DFT results

* Cu2CdSiTe2S2 [C2]: HSE06+D3 bulk modulus K at the HSE06 level 70 GPa, shear modulus (HSE06) 26 GPa, elastic modulus E at the HSE06 level 70 GPa, average sound velocity 2.46 km/s, minimum single-crystal shear modulus G_min 14.7 GPa
* CaCdZn2Te4 [I-42m]: DFT-HSE06 bulk modulus K at the HSE06 level 38 GPa, shear modulus (HSE06) 12 GPa, elastic modulus E at the HSE06 level 32.2 GPa
* AlCaSi2 [P-3m1]: DFT-HSE06 bulk modulus K at the HSE06 level 62.7 GPa, shear modulus (HSE06) 39 GPa, elastic modulus E at the HSE06 level 96 GPa
* KTcO4 (potassium pertechnetate) [P21/c]: DFT-HSE06 (remark: relaxed again to a b axis 8% longer than its try's) bulk modulus K at the HSE06 level 10 GPa, shear modulus (HSE06) 6 GPa, elastic modulus E at the HSE06 level 16 GPa
* Hf2GaSi [Amm2]: DFT-HSE06 bulk modulus K at the HSE06 level 145 GPa, shear modulus (HSE06) 91.2 GPa, elastic modulus E at the HSE06 level 226 GPa
* V4O7 (tetravanadium heptoxide) [P-1]: DFT-HSE06 bulk modulus K at the HSE06 level 223 GPa, shear modulus (HSE06) 99 GPa, elastic modulus E at the HSE06 level 259 GPa
* cubic antiperovskite Sr3SbN: DFT-HSE06 bulk modulus K at the HSE06 level 49.5 GPa, shear modulus (HSE06) 41 GPa, elastic modulus E at the HSE06 level 97 GPa
* Ba2SiTe4 [P21/m]: DFT-HSE06 bulk modulus K at the HSE06 level 21 GPa, shear modulus (HSE06) 9 GPa, elastic modulus E at the HSE06 level 25 GPa
* Cs2Ag2ZrTe4 [C222]: HSE06+D3 bulk modulus K at the HSE06 level 24 GPa, shear modulus (HSE06) 14 GPa, elastic modulus E at the HSE06 level 36 GPa, average sound velocity 1.73 km/s, minimum single-crystal shear modulus G_min 10.1 GPa
* BeCu2GeTe4 [I-42m]: HSE06+D3 bulk modulus K at the HSE06 level 64 GPa, shear modulus (HSE06) 32 GPa, elastic modulus E at the HSE06 level 82 GPa, average sound velocity 2.547 km/s, minimum single-crystal shear modulus G_min 19.3 GPa
* BaZr(BO3)2 [R-3c]: DFT-HSE06 bulk modulus K at the HSE06 level 96 GPa, shear modulus (HSE06) 37 GPa, elastic modulus E at the HSE06 level 97 GPa
* defect chalcopyrite zinc gallium telluride [I-4]: HSE06+D3 bulk modulus K at the HSE06 level 40 GPa, shear modulus (HSE06) 25 GPa, elastic modulus E at the HSE06 level 62 GPa, average sound velocity 2.291 km/s, minimum single-crystal shear modulus G_min 15.5 GPa; vs expt.: ZnGa2Te4 (alloy, I-42m): bulk modulus 39.8 GPa (295 K, diamond-anvil X-ray diffraction to 12.1 GPa)